Computed values

Compound; Space group; System; Theory; Remark; Result; experiment
carbon; Fd3̄m, No. 227; -; SevenNet-0 (machine-learned potential); -; K0 392 GPa; bulk modulus 442 GPa (diamond, isothermal)
Ga2Al2SiO8; C2/m; neutral O vacancy (next to 1 Al and 3 Ga), 39-atom cell, from the pure elements; optB88-vdW; doubtful: it includes the strain energy of another functional's geometry; formation energy E_f 6.1 eV; -
rock-salt indium nitride(001) slab; -; 9.3-Å-thick slab; GGA-PBEsol; -; "mean distance to the closest neighbouring atom 2.302 Å; separation of the film's two opposite outermost atomic planes 6.939 Å; separation of the closest pair of atoms 2.298 Å"; -
ScCd₃(0001) slab; P6₃/mmc, No. 194; 9.8-Å-thick slab; optB88-vdW; doubtful: it includes the strain energy of another functional's geometry; surface energy γ 1.1 J m-2; -
zinc telluride(101̄0) slab; P6₃mc, No. 186; 8.7-Å-thick slab; PBE+D4; doubtful: it includes the strain energy of another functional's geometry; surface energy γ 0.7 J m-2; ZnTe (F-43m): surface energy 0.56 J/m² ((110) face, fracture energy, fracture experiments)
PbSb₂Te₄; R3̄m, No. 166; -; r²SCAN+rVV10; -; calculated band-gap energy 0.3 eV; -
Ge₂SiN₄; Cc, No. 9; neutral Ge-site vacancy (V_Ge) (site 2 of 2), pure-element reservoirs, 28-atom supercell; DFT-LDA; doubtful: it includes the strain energy of another functional's geometry; formation energy E_f 8.7 eV; -
NbVO₅(010) slab; Cm, No. 8; 3.7-Å-thick slab; PBE0+D3(BJ)-ATM; -; E_vac − E_CBM 3.7 eV; -
CeRuPO; P4/nmm, No. 129; -; GGA-PBE; -; magnetization M 0.3 μB/atom; saturation moment per atom 0.3 μB (tetragonal ZrCuSiAs type, single crystal, in a saturating field, in the basal plane, magnetization)
SnGe₃O₈; P2, No. 3; neutral O-site vacancy (V_O) (site 3 of 4), periodic cell with 24 atoms; HSE06@PBE; -; "calculated largest eigenvalue gap in the neighborhood of the Fermi level 2.381 eV; calculated HOMO-LUMO gap 2.381 eV"; -
Ge₇Si₅; R3, No. 146; -; GFN1-xTB (tight binding); -; "polycrystalline shear modulus in the Voigt-Reuss-Hill approximation 37.27 GPa; aggregate Young's modulus Y (VRH) 95.85 GPa; elastic constant C11 132.0 GPa; elastic constant C12 50.82 GPa"; -
HfZrTi2O8; Cmm2; -; DFT-LDA; -; "calculated largest eigenvalue gap in the neighborhood of the Fermi level 2.311 eV; calculated HOMO-LUMO gap 2.311 eV"; -